Computed values

MoScB3 (space group Cmcm) by DFT (r2SCAN) → atomic volume 10 Å3/atom
CoScB4 (space group Cmmm) by DFT (r2SCAN) → atomic volume 9 Å3/atom
Bi4K3As3 (space group P-3) by DFT-PBE → atomic volume 44 Å3/atom
MnFeScO4 (space group P-4m2) by DFT (r2SCAN) → atomic volume 11 Å3/atom
Cr2Cd3O6 (space group C2/m) by r2SCAN+U → atomic volume 12 Å3/atom
Al2Ga2Te3Se (space group P3m1) by r2SCAN+rVV10 → atomic volume 29 Å3/atom
Na2Li3Mn3O8 (space group P-4) by r2SCAN+U → atomic volume 11 Å3/atom
MnSO4 (space group Cmcm) by DFT (r2SCAN) → atomic volume 12 Å3/atom [measured: volume = 12.09 Å³/atom (diffraction)]
TlOBr (space group R-3m) by r2SCAN+rVV10 → atomic volume 20 Å3/atom
NaFeF4 (sodium tetrafluoroferrate) (space group P-3) by DFT (r2SCAN) → atomic volume 13 Å3/atom [measured: NaFeF4 (P21/c): volume = 12.99 Å³/atom (diffraction)]
Zr2SBr2 (space group R3m) by r2SCAN+rVV10 → atomic volume 22 Å3/atom
Co3Sc (space group Pm-3m) by DFT-PBE → atomic volume 13 Å3/atom
NaBO2 (sodium metaborate) (space group P2_1/c) by r2SCAN+rVV10 → atomic volume 10 Å3/atom [measured: NaBO2 (R-3c): volume = 11.08 Å³/atom (diffraction)]
CsV2As2 (space group I4/mmm), no spin by r2SCAN+rVV10 → atomic volume 24 Å3/atom
Sr3Co2O7 (space group P-1) by r2SCAN+U → atomic volume 17 Å3/atom
RbCs3Te (space group Pm-3m) by DFT-PBE → atomic volume 86 Å3/atom
GaTh3N (space group Pm-3m) by DFT (r2SCAN) → atomic volume 24 Å3/atom
PuIn3 (space group Pm-3m) by DFT (r2SCAN) → atomic volume 25 Å3/atom
Li2TiS3 (space group C2/m) by hybrid DFT (HSE06) → atomic volume 16 Å3/atom
Rb2CuCl4 (rubidium tetrachlorocuprate) (space group Cmce) by r2SCAN+rVV10 → atomic volume 28 Å3/atom [measured: volume = 28.70 Å³/atom (diffraction)]
Mg3Na2Cl8 (space group R-3m), without spin polarization by r2SCAN+rVV10 → atomic volume 23 Å3/atom
NbLaNaKO5 (space group P4/nmm) by DFT (r2SCAN) → atomic volume 15 Å3/atom [measured: volume = 15.55 Å³/atom (diffraction)]
Li7Cd4In2P7 (space group Cm) by DFT (r2SCAN) → atomic volume 20 Å3/atom
Mo3O3Cl11 (space group Cm) by DFT (r2SCAN) → atomic volume 27 Å3/atom